First-principles data

formula & space group & functional & remark & energy of formation [eV/atom] & measured \\
\hline
Sn2SiSe2S2 & Cm & r2SCAN meta-GGA & - & -0.49 & - \\
LaY₂In₆ & P6/mmm & HSE06 hybrid DFT & doubtful: it includes the strain energy of another functional's geometry & -0.56 & - \\
zircon-type HfSiO₄ & - & MS2 & - & -3.36 & formation enthalpy = -2050 kJ/mol, or -3.542 eV/atom (powder, 298 K, drop solution calorimetry) \\
Ba₂Sn₃O₈ & C2/m & AM05 & doubtful: it includes the strain energy of another functional's geometry & -2.06 & - \\
PtAgGa₂ & Pmc2₁ & r2SCAN+SOC & doubtful: it includes the strain energy of another functional's geometry & -0.34 & - \\
CaSe2O5 & C2/c & MACE-MPA-0 (machine-learned potential) & - & -1.64 & - \\
SrMg₂F₆ & P-31m & DFT (PBEsol) & - & -3.69 & - \\
In₂Ga₆As₂Bi₃Sb₃ & C2 & PET-OMAD-S (machine-learned potential) & - & -0.05 & - \\
SrCaAg & I4mm & SCAN & doubtful: it includes the strain energy of another functional's geometry & -0.21 & - \\
Mo₂RhNi & Pmmm & vdW-DF-cx & doubtful: it includes the strain energy of another functional's geometry & -0.09 & - \\
YScAlIn₃Te₆ & C2 & mBEEF & - & -0.75 & - \\
WFe₂Al & P4/mmm & optB86b-vdW & doubtful: it includes the strain energy of another functional's geometry & -0.21 & - \\
Cu₂InAlS₂Se₂ & C2 & vdW-DF3-opt2 & doubtful: it includes the strain energy of another functional's geometry & -0.62 & - \\
NbWSnS6 & Cm & HSE06+D3(BJ) & doubtful: it includes the strain energy of another functional's geometry & -0.74 & - \\
Cd4HgS3Te2 & Cm & HSE06 hybrid DFT & - & -0.61 & - \\
ScInO & R-3m & DFT-LDA & doubtful: it includes the strain energy of another functional's geometry & -2.27 & - \\
Ag₄AuSnBiSb & I2₁2₁2₁ & rMS-RPBEl & doubtful: it includes the strain energy of another functional's geometry & 0.04 & - \\
AgCuSb & I4/mmm & DFT (PBEsol) & - & 0.04 & - \\
La₈Te₃S₉ & C2 & DFT (PBEsol) & - & -1.94 & - \\
Au₆AgIn₃ & P2₁/m & HSE06 hybrid DFT & doubtful: it includes the strain energy of another functional's geometry & -0.14 & - \\
Hf₃Ti₅Ru₂ & P1 & r2SCAN meta-GGA & - & -0.31 & - \\
Ru₃Ir & P-6m2 & DFT (PBEsol) & - & -0.03 & - \\
ZrTi₄Fe₅ & P4/mmm & r2SCAN meta-GGA & - & -0.16 & - \\
RuCo₃Cu₄Au & Imm2 & DFT (PBEsol) & - & 0.23 & - \\
Sr₂Ag & C2/m & r2SCAN meta-GGA & - & -0.20 & - \\
TiSe₃ & P2₁/m & SevenNet-l3i5 (machine-learned potential) & doubtful: it includes the strain energy of another functional's geometry & -0.82 & - \\
In₂AsSb & I-42d & DFT-LDA & - & -0.14 & - \\
Sc₂Ir₃Ga & P-3m1 & rev-vdW-DF2 & doubtful: it includes the strain energy of another functional's geometry & -0.85 & - \\
Zr₄RuOs₃Fe₄Sn₄ & P-43m & AM05 & doubtful: it includes the strain energy of another functional's geometry & -0.31 & - \\
La₆Ru₆Zn₂Cd & Immm & PET-OMat-S (machine-learned potential) & - & -0.21 & - \\
Mg₄Ag₃ & I4/mmm & DFT (PBEsol) & - & -0.22 & - \\
Hf₆CN₅ & Cmmm & r2SCAN+rVV10+SOC & doubtful: it includes the strain energy of another functional's geometry & -1.87 & - \\